Compound  Symmetry  Case  experiment  Functional  Remark  Result
InGaO3  Pcca  on the lattice of BiGaO3  -  r²SCAN+D3(BJ)-ATM  -  lowest ω_opt(Γ) (< 0 if imaginary) -92.26 cm-1; average ε∞ 4.512; isotropically averaged refractive index n(λ → ∞) 2.124
MnCoAl  P4/nmm  -  -  DFT-r2SCAN  -  density of states N(E) averaged over approximately EF ± 0.2 eV 0.644 states/eV per atom; electron spin polarization in an energy window around EF -17.08 %; largest local magnetic moment (spin contribution) 1.647 μB
Mg2VN3  C2/c  -  -  DFT-PBEsol  -  hole conductivity effective mass (directional harmonic mean) 0.484 m₀
Hf2PtS5Se  P3m1  -  -  rVV10  -  lowest ω_opt(Γ) (< 0 if imaginary) 21.26 cm-1
PtAu5  Cmmm  -  -  DFT-PBEsol  -  lowest ω_opt(Γ) (< 0 if imaginary) 76.94 cm-1
ScRuGa  P-62m  -  -  r²SCAN+SOC  -  density of states N(E) averaged over approximately EF ± 0.2 eV 0.505 states/eV per atom
Cd5ZnTeS3Se2  Cm  -  -  DFT-HSE06  -  calculated density 5.157 g/cm³; average nearest-neighbour interatomic distance 2.534 Å; a-axis length 22.15 Å; b-axis length 4.233 Å; lattice constant c 6.930 Å; interaxial angle β in the conventional cell 90.06 degrees
TiS  P-6m2  +0.75% shear strain between [1-100] and [0001]  -  GFN1-xTB (tight binding)  -  theoretical energy band gap 0.00 eV
BaAuSi  P-6m2  -  -  DFT-r2SCAN  -  volume per atom 27.2 Å³/atom
Ag2CuAsS4  I-4  -  -  DFT-HSE06  -  theoretical energy band gap 1.37 eV
SrCuSi3  I4mm  -  -  DFT-PBEsol  -  theoretical energy band gap 0.00 eV
β-LiAl  -  -  a = 6.33 Å (NaTl type, measured at 300 K, corrected to 10 K for thermal expansion), density 1.725 g/cm³ (δ, cubic)  DFT-r2SCAN  -  a-axis length 6.343 Å; calculated density 1.766 g/cm³; average nearest-neighbour interatomic distance 2.746 Å; shortest Al–neighbor distance in the first coordination shell 2.746 Å; longest center-to-vertex distance in the Al coordination polyhedron 2.746 Å
Ca3Ta2O8  R-3m  -  -  DD-RSH-CAM  -  theoretical energy band gap 7.34 eV
DyRu2P2  I4/mmm  -  -  DFT-r2SCAN  -  formation energy -1.15 eV/atom
delafossite PdCoO2  R-3m  -  plasma energy 4.13 eV (in the basal plane, at 295 K, from the optical conductivity, on a single crystal), plasma energy 4.13 eV (in the basal plane, Drude-Lorentz fit to infrared conductivity)  DFT-r2SCAN  -  density of states N(E) averaged over approximately EF ± 0.2 eV 0.122 states/eV per atom; direction-averaged ωp 3.772 eV; ωp (basal plane) 4.616 eV; ⟨ρλ⟩ (orientational average) 23.30 10⁻¹⁶ Ω m²; ab-plane ρ × λ 15.56 10⁻¹⁶ Ω m²
Mn2P  I4/mcm  +3.6% shear strain between [001] and [110]  -  DFT-PBEsol  -  lowest ω_opt(Γ) (< 0 if imaginary) 190.1 cm-1
SbInSe2Te  Cm  -  -  HSE06+D3(BJ)  -  theoretical energy band gap 0.16 eV
In3AlGa3SbAs6  Cm  -  -  DFT-r2SCAN  -  theoretical energy band gap 0.18 eV
ordered Ga0.5Al0.5N  P4/mmm  at 6 GPa  -  DFT-HSE06  -  volume per atom 8.6 Å³/atom
chalcopyrite ZnGeSb2  I-42d  -  -  DFT-PBEsol  -  Hill-averaged shear modulus GH 27.65 GPa; aggregate Young's modulus Y (VRH) 70.49 GPa; elastic stiffness coefficient c11 77.80 GPa; elastic stiffness coefficient c12 39.31 GPa; elastic stiffness coefficient c13 39.29 GPa; elastic stiffness coefficient c33 77.69 GPa
BAlAs2  Pmm2  +1.5% biaxial strain in the (001) plane  -  DFT-r2SCAN  -  volume per atom 18.3 Å³/atom
Ta2W2Ru  I4/mmm  -  -  DFT-HSE06  without LO-TO splitting  highest phonon wavenumber at q = 0 (without LO–TO splitting) 220 cm-1
YPt5As  P4/mmm  -  -  LDA (VWN)  -  density of states N(E) averaged over approximately EF ± 0.2 eV 0.281 states/eV per atom
HfNi5Al4  P4/mmm  -  -  MACE-MPA-0 (machine-learned potential)  -  bulk modulus 162 GPa